Calculated properties

sodium lithium aluminum oxide (NaLiAl2O4) in C2/m, no. 12, (010) facet, 4.3 Å thick film by HSE06@PBE → computed VBM–CBM gap 4.06 eV
Ta2W2GeSi7 in Cm, no. 8 by DFT (PBEsol) → density of states N(E) averaged over approximately EF ± 0.4 eV 0.238 states/eV per atom
zinc-blende GaAs(110) surface in F-43m, no. 216, 8.0 Å thick film by HSE03 → computed lowest direct bandgap 1.830 eV [expt.: bulk GaAs (zincblende, F-43m): band gap = 1.42 eV (300 K, spectroscopic ellipsometry)]
wolframite-type ScTaO4(001) surface, 10.1 Å thick film by DFT (PBEsol) → CBM depth below vacuum 3.25 eV
WSi3C4 in P3m1, Al substituting for Si (site 3 of 6), 5.56% Al by DFT (PBE) → density of states N(E) averaged over approximately EF ± 0.4 eV 0.248 states/eV per atom
LuVAs2Cl2 in Pm, no. 6, ultrathin sheet, 1L nanosheet by vdW-DF-C09 (remark: doubtful) → ionization potential 5.48 eV
cadmium indium gallium oxide (Cd2InGa3O8) in R-3m, no. 166 by MACE-MPA-0+D3(BJ) (machine-learned potential) → heat of formation -1.80 eV/atom
polar orthorhombic ZrO2(100) surface, 10.5 Å thick film by DFT (PBEsol) → ionization potential 7.34 eV
cobalt nickel bromide (CoNiBr4) in P2/m, no. 10, ultrathin sheet, 1L nanosheet by rev-vdW-DF2 → largest atomic spin magnetic moment 2.415 μ_B
Cd-Al compound CdAl5 in P2/m, no. 10, (001) facet, 21.6 Å thick film by WC → density of states N(E) averaged over approximately EF ± 0.2 eV 0.441 states/eV per atom
InSbSe2Te, substitutional Sn impurity at the Sb site in a sheet, dopant: Sn, 25% by DFT (PBEsol) (remark: doubtful: the moment doesn't fit the electron count, so bands are partly filled on this k-mesh) → computed HOMO-LUMO energy gap ΔEHL 0.000 eV
AuCuSn2 in P-3m1, (10-10) surface, 11.0 Å film by DFT (PBEsol) → computed VBM–CBM gap 0.00 eV